Computed values

formula; symmetry; system; method; remark; result; expt.
γ'-MoC; P63/mmc; -; DFT-r2SCAN; -; lowest zone-centre optic mode frequency (negative when imaginary) 147.4 1/cm; -
intermetallic V3Nb3Pt2; R32; cell parameters taken from Ta3Nb3Pt2; DFT-PBEsol; -; magnetic moment per atom 0.13 Bohr magnetons per atom; -
Zr2MoAu; Fm-3m; on the lattice of Ti2MoAu; DFT-PBEsol; -; "EPC constant λ 0.440; electronic mean free path ℓ at room temperature 5.787 nm"; -
Pt5InAs (platinum indium arsenide); P4/mmm; -; DFT-r2SCAN; -; formation enthalpy -0.40 eV/atom; -
TiV2CN2; P-3m1; -; DFT-HSE06; -; formation enthalpy -1.14 eV/atom; -
MgCdZn2Te4 (magnesium cadmium zinc telluride); P-4m2; -; DFT-PBEsol; -; bulk elastic modulus 44 GPa; -
intermetallic MgSc3Ag2; P4/mmm; -; DFT-PBEsol; -; calculated energy gap 0.00 eV; -
intermetallic NiIn2SnBi; P3m1; -; DFT-HSE06; -; formation enthalpy 0.03 eV/atom; -
Ba4SeTe3; Pmmm; -; r2SCAN0+SOC; -; calculated energy gap 2.97 eV; -
TmBi2O4Br; P4/mmm; under biaxial strain of +1.5% in the (001) plane, other dimensions fixed; DFT-HSE06; -; "N(E) within ~0.2 eV of EF 0.398 states/eV per atom; electron spin polarization in an energy window around EF -100 %; maximum site-projected spin moment 1.945 Bohr magnetons"; -
intermetallic NiCu3Al2; P-3m1; -; DFT-HSE06; -; bulk elastic modulus 123 GPa; -
GaAlN2; R3m; -1% biaxial strain in the (0001) plane; SCAN; -; "strain energy 3.899 meV atom⁻¹; average in-plane stress (σxx + σyy)/2 (tensile > 0) -5.530 GPa"; -
Cd3Zn3S5Se; P3m1; -; PET-OMAD-S (machine-learned potential); -; formation enthalpy -0.68 eV/atom; -
ordered Mg0.75Zn0.25Te; P-43m; -; BLYP; -; average volume per atom 34.8 Å3/atom; -
CsRb2At3; P-3m1; -; AM05; -; me* 0.30 m0; -
CsAlSeS; Ama2; under uniaxial strain of -0.5% in the [001] direction; DFT-r2SCAN; -; "strain energy 0.030 meV atom⁻¹; stress along the uniaxial loading direction (positive for tension) -0.053 GPa"; -
Ar (argon); Pm-3n; -; HSE06+D3; doubtful: two programs disagree under rVV10; "a-axis lattice constant 7.127 Å; average nearest-neighbor distance 3.669 Å; shortest Ar–neighbor distance in the first coordination shell 3.564 Å; maximum first-shell Ar–neighbour separation r_max 4.365 Å"; -
B20 chromium monogermanide; P213; -; DFT-HSE06; -; "N(E) within ~0.2 eV of EF 0.554 states/eV per atom; electron spin polarization in an energy window around EF -32.12 %; maximum site-projected spin moment 3.570 Bohr magnetons"; -
Ta2HfC3 (tantalum hafnium carbide); Immm; -; DFT-PBEsol; -; "lowest zone-centre optic mode frequency (negative when imaginary) 130.4 1/cm; EPC constant λ 0.583; electronic mean free path ℓ at room temperature 6.245 nm"; -
Cu3O (copper oxide); P-31m; at a pressure of 3 GPa; DFT-PBEsol; -; N(E) within ~0.2 eV of EF 0.234 states/eV per atom; -
Sc4La3BiO12; P1; -; DFT-PBEsol; -; bulk elastic modulus 131 GPa; -
intermetallic Co2NiCu3Sn6; R-3; -; N12; -; average volume per atom 17.2 Å3/atom; -
beta-GaS; P63/mmc; +2% uniaxial strain along [11-20]; r2SCAN+D3(BJ); -; average volume per atom 21.7 Å3/atom; unstrained GaS (P63/mmc): volume 21.57 Å³/atom (diffraction)
ordered Ba0.5Sr0.5Mg2; Imm2; -; DFT (LDA); -; N(E) within ~0.2 eV of EF 0.912 states/eV per atom; -